Computed values

formula  symmetry  system  method  remark  result  experiment
Fe5Pt4Pd  P2/m  (110)-oriented surface, d_slab = 4.6 Å  PBEsol  -  workfunction 5.15 eV  -
CoTi2Se4  C2/m  -  HSE06  doubtful: it includes the strain energy of another functional's geometry  formation energy per atom -1.09 eV per atom  -
palmierite-type Sr3V2O8  -  Sr-site Ir (10-fold site), 1 in every 6 substituted  PBEsol  -  total spin moment per cell 3 μB  -
ZnIn2GeO6  R3  -  LDA  -  calculated largest gap near EF 1.455 eV; calculated HOMO-LUMO gap 1.455 eV  -
Hf2MoPtSi2  Pmc21  -  SCAN+rVV10  doubtful: it includes the strain energy of another functional's geometry  formation energy per atom -0.90 eV per atom  -
rock-salt ZnSe  -  -  HISS  -  density of states N(E) averaged over approximately EF ± 0.4 eV 0.148 states/eV per atom; Hill-averaged shear modulus GH 45.94 GPa; polycrystalline Young's modulus (Hill) 116.6 GPa; C11 133.3 GPa; C12 59.32 GPa; C44 53.09 GPa  ZnSe (F-43m): shear modulus 29.1 GPa, Young's modulus 70.9 GPa
CaPt2GaSi  P4/nmm  -  PET-MAD-S 1.6 (machine-learned potential)  -  C44 38.10 GPa; ν (Hill average) 0.416; polycrystalline longitudinal elastic wave velocity vl 3.686 km s⁻¹; transverse elastic wave velocity in the polycrystal 1.399 km s⁻¹; Debye characteristic temperature from elastic data 179.7 K  -
YScTa2Ir4Sb4  Pm  -  r²SCAN  -  formation energy per atom -0.90 eV per atom  -
monoclinic Lu2O3  C2/m  (100)-oriented surface, d_slab = 4.5 Å  HISS  -  calculated band gap 4.77 eV  bulk Lu2O3 (Ia-3): band gap 5.79 eV (optical spectra)
Ca2Pb2TeS3  I4/mmm  -  MACE-MPA-0 (machine-learned potential)  -  K0 50 GPa  -
Li2UTe3  C2/m  (010)-oriented surface, d_slab = 6.4 Å  r2SCAN+SOC  -  valence band maximum below the vacuum level 4.49 eV  -
beta-GaSe  -  Se-site Pt, 1 in every 16 substituted  r2SCAN+D3(BJ)  -  a 3.743 Å; cell length c 15.79 Å; average of the 3 shortest interatomic distances from the doping site 2.430 Å; volume change per atom -2.547 %  -
WMoS2Se2  -  2D form  LDA  doubtful  valence band maximum below the vacuum level 6.17 eV  -
Pt5Al  C2/m  -  r2SCAN+SOC  -  density of states N(E) averaged over approximately EF ± 0.2 eV 0.718 states/eV per atom  -
CoPd2Al3  P4/mmm  Co-site Au, 1 in every 4 substituted  WC  doubtful  total spin moment per cell 1.755 μB  -
MnFeCo2Ni4  P-4m2  Ni-site Au (next to 4 Co, 2 Fe, 2 Mn and 4 Ni), 1 in every 16 substituted  PBEsol  -  ΔE_sub 0.63 eV  -
RbHgSbSe3  P21/c  Hg-site In, 1 in every 4 substituted  SCAN  doubtful: it includes the strain energy of another functional's geometry  ΔE_sub -0.31 eV  -
Zr2PdSb3  P-4m2  neutral missing Pd atom, 24-site supercell  r2SCAN-L  -  density of states N(E) averaged over approximately EF ± 0.4 eV 0.509 states/eV per atom  -
Ba5Ag3  Fmmm  In substituting for Ag (10-fold site), 1 in 12  HSE06  -  density of states N(E) averaged over approximately EF ± 0.4 eV 0.823 states/eV per atom  -
Ti2MnTe6  C2/m  sheet, 1 layer  TM  -  density of states N(E) averaged over approximately EF ± 0.2 eV 0.437 states/eV per atom; spin polarization around the Fermi energy 8.30 %; maximum local spin moment 3.076 μB  -
KTcCl3  Cc  neutral missing K atom (site 1 of 2), 40-site supercell  PBEsol+DMFT  -  largest persistent d-electron local moment in the paramagnet 0.042 μB; largest unscreened (instantaneous) d-shell local moment 1.528 μB  -
In5Ga3Se5S3  Cm  In-site Cd (site 3 of 5), doped with 20% cadmium  r2SCAN+D3(BJ)  -  calculated largest gap near EF 0.431 eV; calculated HOMO-LUMO gap 0.000 eV  -
Nb4ZnSnC2  P-6m2  neutral Sn-on-Nb antisite (site 1 of 2), 32-atom cell, from the pure elements  r²SCAN  -  formation enthalpy 4.64 eV  -
MgOsO4  P2/c  -  PBEsol  -  density of states N(E) averaged over approximately EF ± 0.4 eV 0.562 states/eV per atom  -
Fe2Co3Cu3  P-4m2  Co-site Ni (next to 4 Co, 4 Cu and 4 Fe), doped with 8.33% nickel  PBEsol  -  a 3.555 Å; cell length c 6.938 Å; average of the 12 shortest interatomic distances from the doping site 2.487 Å; volume change per atom 0.029 %  -
Ca2LaBiO6  R-3  (11-20) surface, 9.0 Å film  SOGGA  -  conduction band minimum below the vacuum level 3.75 eV  -
Ba2SrTiAl2O9  P-3m1  -  r²SCAN  -  volume per atom 11.9 Å³ per atom  -
Cs2GeCl4Br2  I4/mmm  (101)-oriented surface, d_slab = 11.9 Å  HSE06  -  calculated band gap 3.18 eV  -
ScRuPtSn  I-4m2  neutral Pt-on-Sn antisite, 32-atom cell  PBEsol  -  density of states N(E) averaged over approximately EF ± 0.4 eV 0.411 states/eV per atom  -
SrCaNi4F12  C2/m  -  BLYP  doubtful  electron effective mass 5.19 m_e  -
In4Ga2P5As  Pm  neutral In vacancy (site 2 of 4), 24-atom cell  HSE06  -  calculated HOMO-LUMO gap 0.000 eV  -
Zr6CN3  C2  -  PBEsol  -  density of states N(E) averaged over approximately EF ± 0.4 eV 0.403 states/eV per atom; Hill-averaged shear modulus GH 120.1 GPa; polycrystalline Young's modulus (Hill) 296.9 GPa; ω_max(Γ) of the simulation cell 594.2 1/cm; mixing enthalpy with respect to Immm Zr3N2 and Immm Zr3C2 -18.13 meV/atom; ν (Hill average) 0.236  -